First-principles data

In4SnSe8 (R3m) by r2SCAN+rVV10 => net magnetization 0.00 μB/atom
Sr5P2O2 (P4/mmm) by r2SCAN+rVV10 => shear modulus of elasticity 28 GPa, modulus of elasticity 72 GPa
Sc6O5 (C2/m) by DFT-r2SCAN => ΔE_f -2.85 eV per atom
LaHg3 (P63/mmc) by PBEsol, harmonic => lowest Γ-point optical phonon frequency (PBEsol, negative if imaginary) 3 cm-1, GGA-PBEsol frequency of the top Gamma-point phonon excluding the LO shift 126 cm-1, min ω_ph(q) over cell-doubling q (PBEsol, < 0 if imaginary) 19 cm-1, largest imaginary phonon frequency from PBEsol (shown as negative, 0 if none) 0 cm-1, PBEsol highest phonon frequency ω_max 126 cm-1, average phonon frequency (PBEsol) 67 cm-1
CaCrF5 (C2/c), (100) surface by DFT-r2SCAN => specific surface energy 0.67 J m⁻²
τ-manganese aluminum (201) by DFT-r2SCAN => electron work function 4.33 eV
Nb4AlC2 (P63/mmc) by DFT-PBEsol => net magnetization 0.00 μB/atom
NiGeO3 (R-3) by r2SCAN+U => maximum local magnetic moment 1.70 μB, saturation magnetization 0.00 T, min(E_non-FM) − E_FM -2.5 meV per magnetic atom
VBO4 (I-4) by r2SCAN+rVV10 => atomic volume 13.3 Å³/atom
Tl2SnSb2S6 (P-3) by r2SCAN+rVV10 => ΔE_f -0.43 eV per atom
Zr2Fe3Ge (P63/mmc) by r2SCAN+DMFT at 600 K with a fixed double counting, paramagnetic => calculated paramagnetic-phase band gap from dynamical mean-field theory 0.0 eV, largest instantaneous local magnetic moment along one axis from DMFT 2.03 μB, local magnetic moment at long times in dynamical mean-field theory 1.09 μB
FeCoP (Pnma) by DFT-r2SCAN => ΔE_f -0.43 eV per atom
Ti5Hg2C3 (R-3m) by DFT-r2SCAN => crystallographic density D_x 8.14 g cm⁻³, energy relative to competing phases -14 meV atom⁻¹, cohesive energy (E_coh) 5.48 eV per atom, density of states at the Fermi level 0.37 per eV per atom
Sr2(O2)F2 (C2/m) by DFT-HSE06 => calculated band-gap energy 5.03 eV
Cu3AsS4 (P-43m) by DFT-r2SCAN => crystallographic density D_x 4.50 g cm⁻³, energy relative to competing phases 37 meV atom⁻¹, cohesive energy (E_coh) 3.57 eV per atom, density of states at the Fermi level 0.24 per eV per atom [experiment: Cu3AsS4 (enargite, Pmn21): density = 4.5 g/cm³]
clinopyroxene MgGeO3 (C2/c), (110) surface by DFT-r2SCAN => specific surface energy 1.02 J m⁻²
MgCoAs2O7 (C2) by derived from the RPA on the spins' coupling (on r2SCAN+U's orbitals) (remark: too small to rank the orders) => energy gain of the best antiparallel spin arrangement over parallel alignment in the random phase approximation 0.6 meV per magnetic atom
Tc3Ru (P63/mmc) by DFT-r2SCAN => net magnetization 0.00 μB/atom
Gd2Rh2Hg (100) (P4/mbm) by r2SCAN+rVV10 => specific surface energy 1.44 J m⁻²
TeBr (C2/m), scheme: MBD-FI, parts: chains by HSE06+TS => TS-corrected HSE06 chain–chain binding energy E_bind 137 meV/Å
CS2O3F2 (01-11) (P3121) by r2SCAN+D4 => specific surface energy 0.12 J m⁻²
CdBeSi2N4 (I-4) by DFT-HSE06 => calculated minimum vertical gap between the valence and conduction bands 4.93 eV, calculated band gap including spin-orbit coupling 4.39 eV
Sc3CuSi3 (C2/m) by DFT-r2SCAN => net magnetization 0.00 μB/atom
Zr9Ni11 (I4/m) by DFT-r2SCAN => atomic volume 15.9 Å³/atom [experiment: volume = 16.13 Å³/atom (diffraction)]
Eu2MgH6 (P-3m1) by DFT-r2SCAN => atomic volume 11.3 Å³/atom
V5SiC2 (Cmcm) by DFT-r2SCAN => crystallographic density D_x 5.69 g cm⁻³, energy relative to competing phases 29 meV atom⁻¹, cohesive energy (E_coh) 6.00 eV per atom, density of states at the Fermi level 0.45 per eV per atom
Mn5Al (P-3m1) by DFT-r2SCAN => net magnetization 0.60 μB/atom
SmCrTeO6 (P-31c) by PBE0 (remark: 4f moments left out) => net magnetization 0.00 μB/atom
Nd3P2Te (P-3m1) by DFT-r2SCAN => shear modulus of elasticity 48 GPa, modulus of elasticity 119 GPa
ScAl3N4 (Amm2) by DFT-r2SCAN => B_0 188 GPa
Ca(OH)Cl (P63mc) by r2SCAN+rVV10 => crystallographic density D_x 2.46 g cm⁻³, energy relative to competing phases -65 meV atom⁻¹, cohesive energy (E_coh) 4.58 eV per atom
Ca2AuSi2 (20-1) (C2/m) by DFT-r2SCAN => electron work function 2.86 eV